Computed values

1. 8H-zinc monosulfide, (0001) plane strained biaxially by -1.6%: DFT-r2SCAN V/N 19.1 Å^3/atom; vs expt.: unstrained ZnS (8-layer polytype, P63mc): volume 19.71 Å³/atom (diffraction)
2. rhombohedral GeGa₂Te₄ [R3̄m, no. 166]: r²SCAN+D3(BJ) density of electronic states g(E) within roughly 0.2 eV on either side of the Fermi level 0.408 states/eV per atom
3. monoclinic Pb₂TeO₅ [C2/m, no. 12]: DFT-PBEsol ΔH_f -1.07 eV atom⁻¹
4. Ge3Si [R3m]: DFT-PBE V/N 22.9 Å^3/atom
5. tetragonal TiRuO₄ [P4̄2₁m, no. 113]: DFT-PBE compression modulus 233 GPa
6. orthorhombic Fe₃Pt₄Ni₅ [Amm2, no. 38], (010) plane strained biaxially by +4.5%: DFT-PBEsol maximum distance from Ni to its first-shell neighbors 2.896 Å, perpendicular strain ε_⊥ along the (010) normal -3.062 %
7. tetragonal GeSnO₂ [P4mm, no. 99], at p = 2 GPa: PET-OMat-S+D3(BJ) (machine-learned potential) lowest Γ-point phonon frequency excluding acoustic modes (imaginary reported as negative) 111.4 1/cm
8. Li2FeO3 [Cmc21]: vdW-DF2 (remark: doubtful: it includes the strain energy of another functional's geometry) ΔH_f -1.98 eV atom⁻¹
9. rhombohedral Mg₂BVO₆ [R3, no. 146], -1.5% [112̄0] uniaxial strain: DFT-PBEsol ⟨ε_⊥⟩ 0.384 %
10. rhombohedral SrBaO₂ [R3̄m, no. 166], at p = 4 GPa: DFT-PBE elastic modulus C33 154.4 GPa, elastic modulus C44 52.50 GPa
11. tetragonal calcium titanium trioxide perovskite, (001) plane strained biaxially by +2%: DFT-PBE elastic strain energy 8.002 meV atom⁻¹, average of the two in-plane principal stresses (tension taken as positive) 5.545 GPa
12. hexagonal VSiC₂ [P6₃mc, no. 186]: DFT-PBEsol ΔH_f 0.08 eV atom⁻¹
13. tetragonal CdZn₂Te₃ [I4̄m2, no. 119], [001]–[110] shear strain: +4.5%: DFT-PBE lowest Γ-point phonon frequency excluding acoustic modes (imaginary reported as negative) 39.89 1/cm
14. rhombohedral Al₂AsSb [R3m, no. 160]: DFT-PBEsol speed of sound (shear waves, polycrystal) 2.870 km s⁻¹, θ_D from the mean sound velocity 320.8 K
15. monoclinic La₂Lu₂N₃F₃ [Pm, no. 6], (001) plane strained biaxially by -2%: DFT-PBEsol harmonic mean of the directional hole effective masses 1.105 mₑ, elastic strain energy 7.038 meV atom⁻¹, average of the two in-plane principal stresses (tension taken as positive) -3.475 GPa
16. tetragonal PtCo₂Ni [P4/mmm, no. 123], cell parameters taken from FeCo₂Ni: DFT-PBE density of electronic states g(E) within roughly 0.2 eV on either side of the Fermi level 0.976 states/eV per atom, average electron speed at the Fermi level 3.512 10⁵ m/s, spin polarisation near the Fermi level -55.59 %, max. atomic spin moment m_s 1.708 μB, unscreened plasma energy averaged over polarisation directions 6.885 eV, Drude ħω_p (ab-plane component) 6.823 eV